{"formula": "triclinic CaSb2F12", "sg": "P-1, no. 2", "case": "2D slab, 1-layer slab", "xc": "LDA", "cleavage energy [J/m2]": 0.30}
{"formula": "Ga2SiS", "sg": "I-42d", "case": "(110) surface, 9.8 Å film", "xc": "BEEF-vdW", "remark": "doubtful: it includes the strain energy of another functional's geometry", "surface energy per unit area [J/m2]": 0.67}
{"formula": "cubic SnMn3C", "sg": "Pm-3m, no. 221", "case": "Cl_C, 1 of 7 replaced", "xc": "r2SCAN", "remark": "doubtful", "ΔE_sub [eV]": 1.38}
{"formula": "AuPtCaSr", "case": "(110)-oriented slab, ca. 8 Å thick, outermost gold exchanged for copper", "xc": "r2SCAN", "remark": "doubtful", "electronic DOS in a window of about ±0.2 eV centered on the Fermi energy [states/eV per atom]": 0.439}
{"formula": "monoclinic ordered Sn0.25Ge0.3125Si0.4375", "sg": "Cm, no. 8", "case": "C_Si (site 1 of 7), 1 of 14 replaced", "xc": "HSE06", "electronic DOS in a window of about ±0.4 eV centered on the Fermi energy [states/eV per atom]": 0.038}
{"formula": "orthorhombic Ta3B4", "sg": "Immm, no. 71", "xc": "r2SCAN", "atomic volume [Å³ per atom]": 10.3, "observed": "volume 10.30 Å³/atom (diffraction)"}
{"formula": "orthorhombic BiAuOS", "sg": "Cmme, no. 67", "case": "Mg_Bi, 1 of 8 replaced", "xc": "r²SCAN+SOC", "electronic DOS in a window of about ±0.4 eV centered on the Fermi energy [states/eV per atom]": 0.125}
{"formula": "triclinic ordered Ge3.5Si3.5C", "sg": "P1, no. 1", "case": "Sn_Si (site 2 of 7), 1 of 14 replaced", "xc": "MS2", "remark": "doubtful: it includes the strain energy of another functional's geometry", "ΔE_sub [eV]": 0.83}